compound & space group & system & functional & result & measured \\
\hline
Ge5 Pb1 Si2 & Pmm2, No. 25 & - & DFT (r2SCAN) & unit-cell parameter a 4.074 Å; b 8.142 Å; unit-cell edge length c 5.781 Å; ρ 5.425 g/cm³; average distance from each atom to its closest neighbor 2.435 Å; Si–neighbour distance averaged over the 4 closest atoms 2.467 Å & - \\
Be1 Se1 Te3 Zn3 & Cm, No. 8 & - & DFT (r2SCAN) & unit-cell parameter a 15.40 Å; b 4.162 Å; unit-cell edge length c 7.199 Å; ρ 5.413 g/cm³; average distance from each atom to its closest neighbor 2.475 Å; cell angle beta (conventional cell) 117.5 degrees & - \\
Ta2O5 & Cmmm & at 4.5 GPa & DFT-PBEsol & unit-cell parameter a 3.819 Å; b 12.93 Å; unit-cell edge length c 3.845 Å; ρ 7.729 g/cm³; average distance from each atom to its closest neighbor 1.924 Å; distance from oxygen to the closest atom in its first coordination shell 1.892 Å & Ta2O5 (rhombic) at ambient pressure: density = 8.2 g/cm³ \\
D019 WIr$_{3}$ & - & - & DFT (r2SCAN) & unit-cell parameter a 5.508 Å; unit-cell edge length c 4.398 Å; ρ 21.86 g/cm³; average distance from each atom to its closest neighbor 2.713 Å & a = 5.496, c = 4.39 Å (diffraction) \\
Al1 Ni1 Ru1 Ti1 & F$\bar{4}$3m, No. 216 & - & DFT (r2SCAN) & unit-cell parameter a 5.959 Å; ρ 7.364 g/cm³; average distance from each atom to its closest neighbor 2.580 Å & - \\
Ge2 Pb1 Sn1 & Pmc2$_{1}$, No. 26 & biaxially strained by +0.8% in the (001) plane & DFT (r2SCAN) & unit-cell parameter a 4.427 Å; b 7.680 Å; unit-cell edge length c 7.211 Å; ρ 6.382 g/cm³; average distance from each atom to its closest neighbor 2.688 Å; distance from tin to the closest atom in its first coordination shell 2.666 Å & - \\
N3 W1 Y1 & Cmcm, No. 63 & - & DFT (r2SCAN) & unit-cell parameter a 3.435 Å; b 13.16 Å; unit-cell edge length c 6.029 Å; ρ 7.670 g/cm³; average distance from each atom to its closest neighbor 1.954 Å; Y–neighbour distance averaged over the 7 closest atoms 2.424 Å & - \\
Al1 C1 Cl4 Cu1 O1 & P$\bar{1}$, No. 2 & uniaxially strained by +0.5% along [100] & r²SCAN+D3(BJ) & unit-cell parameter a 6.724 Å; b 6.905 Å; unit-cell edge length c 8.484 Å; ρ 2.354 g/cm³; average distance from each atom to its closest neighbor 1.848 Å; distance from copper to the closest atom in its first coordination shell 1.802 Å & Al1 C1 Cl4 Cu1 O1 (P-1): a = 6.875, b = 7.009, c = 8.736 Å (single crystal, 298 K, single-crystal X-ray diffraction, on the paper's own axes) \\
chalcopyrite copper aluminium ditelluride & - & - & DFT-PBEsol & unit-cell parameter a 5.998 Å; unit-cell edge length c 11.95 Å; ρ 5.343 g/cm³; average distance from each atom to its closest neighbor 2.573 Å; distance from tellurium to the closest atom in its first coordination shell 2.551 Å; maximum first-shell Te–neighbour separation r$_{max}$ 2.638 Å & a = 5.964, c = 11.78 Å (chalcopyrite), density = 5.5 g/cm³ (chalcopyrite) \\
Hf1 S6 Ti1 Zr1 & Cm, No. 8 & uniaxially strained by -2.4% along [010] & r²SCAN+D3(BJ) & unit-cell parameter a 13.27 Å; b 3.491 Å; unit-cell edge length c 8.494 Å; ρ 4.458 g/cm³; average distance from each atom to its closest neighbor 2.476 Å; distance from zirconium to the closest atom in its first coordination shell 2.530 Å & - \\
chalcopyrite zinc germanium dinitride & - & biaxially strained by +0.5% in the (001) plane & DFT (r2SCAN) & unit-cell parameter a 4.580 Å; unit-cell edge length c 8.706 Å; ρ 6.038 g/cm³; average distance from each atom to its closest neighbor 1.911 Å; distance from nitrogen to the closest atom in its first coordination shell 1.867 Å; maximum first-shell N–neighbour separation r$_{max}$ 2.042 Å & - \\
As3 Cu1 Ge2 & Cc, No. 9 & - & DFT (r2SCAN) & unit-cell parameter a 6.845 Å; b 11.89 Å; unit-cell edge length c 6.861 Å; ρ 5.463 g/cm³; average distance from each atom to its closest neighbor 2.372 Å; cell angle beta (conventional cell) 109.2 degrees & - \\
Fr2RhF5 & P4/mmm & -2% biaxial strain in the (001) plane & DFT (r2SCAN) & unit-cell parameter a 6.621 Å; unit-cell edge length c 4.087 Å; ρ 5.969 g/cm³; average distance from each atom to its closest neighbor 2.273 Å; distance from rhodium to the closest atom in its first coordination shell 1.977 Å; maximum first-shell Rh–neighbour separation r$_{max}$ 2.043 Å & - \\
F6 In1 Nb1 & Fm$\bar{3}$m, No. 225 & - & hybrid DFT (HSE06) & unit-cell parameter a 9.423 Å; ρ 2.554 g/cm³; average distance from each atom to its closest neighbor 2.012 Å & - \\
Ba1 Cd1 Ni2 & R$\bar{3}$m, No. 166 & - & DFT (r2SCAN) & unit-cell parameter a 4.435 Å; unit-cell edge length c 16.12 Å; ρ 6.661 g/cm³; average distance from each atom to its closest neighbor 2.652 Å & - \\
F6 Li1 Pd1 Rb1 & P312, No. 149 & - & DFT (r2SCAN) & unit-cell parameter a 5.204 Å; unit-cell edge length c 6.208 Å; ρ 3.568 g/cm³; average distance from each atom to its closest neighbor 2.027 Å & - \\
Mo1 Pt1 & Pmma, No. 51 & - & DFT (r2SCAN) & unit-cell parameter a 4.476 Å; b 2.729 Å; unit-cell edge length c 4.954 Å; ρ 15.97 g/cm³; average distance from each atom to its closest neighbor 2.729 Å; distance from platinum to the closest atom in its first coordination shell 2.729 Å & a = 4.475, b = 2.729, c = 4.914 Å (on the paper's own axes); Mo1 Pt1 (phase not stated): density = 15.7 g/cm³ (approximate) \\
hcp elemental lithium & - & - & DFT-PBEsol & unit-cell parameter a 3.038 Å; unit-cell edge length c 5.022 Å; ρ 0.574 g/cm³; average distance from each atom to its closest neighbor 3.038 Å; Li–neighbour distance averaged over the 12 closest atoms 3.050 Å & a = 3.103 Å (hcp, 78 K, X-ray diffraction), density = 0.544 g/cm³ (hcp, 78 K, X-ray diffraction) \\
RuB & Immm & - & DFT (r2SCAN) & unit-cell parameter a 2.917 Å; b 4.933 Å; unit-cell edge length c 5.702 Å; ρ 9.058 g/cm³; average distance from each atom to its closest neighbor 1.966 Å & - \\
Ca2TeF2 & Fmmm & - & DFT (r2SCAN) & unit-cell parameter a 5.594 Å; b 5.599 Å; unit-cell edge length c 12.45 Å; ρ 4.185 g/cm³; average distance from each atom to its closest neighbor 2.547 Å; Te–neighbour distance averaged over the 20 closest atoms 3.610 Å & - \\
CdZnGe2Bi4 & I-4 & -1.5% biaxial strain in the (001) plane & DFT (r2SCAN) & unit-cell parameter a 6.372 Å; unit-cell edge length c 12.93 Å; ρ 7.333 g/cm³; average distance from each atom to its closest neighbor 2.748 Å; distance from bismuth to the closest atom in its first coordination shell 2.722 Å; maximum first-shell Bi–neighbour separation r$_{max}$ 2.857 Å & - \\
WSiC2 & Pmn21 & - & DFT (r2SCAN) & unit-cell parameter a 3.094 Å; b 6.655 Å; unit-cell edge length c 4.493 Å; ρ 8.469 g/cm³; average distance from each atom to its closest neighbor 1.910 Å & - \\
CsLaS2 & R3m & - & DFT (r2SCAN) & unit-cell parameter a 4.319 Å; unit-cell edge length c 24.49 Å; ρ 4.230 g/cm³; average distance from each atom to its closest neighbor 3.075 Å; S–neighbour distance averaged over the 3 closest atoms 2.926 Å & - \\
Pt1 S1 Te3 Zr1 & Pm, No. 6 & - & r²SCAN+D3(BJ) & unit-cell parameter a 6.140 Å; b 3.867 Å; unit-cell edge length c 6.475 Å; ρ 7.572 g/cm³; average distance from each atom to its closest neighbor 2.597 Å; Te–neighbour distance averaged over the 3 closest atoms 2.841 Å & - \\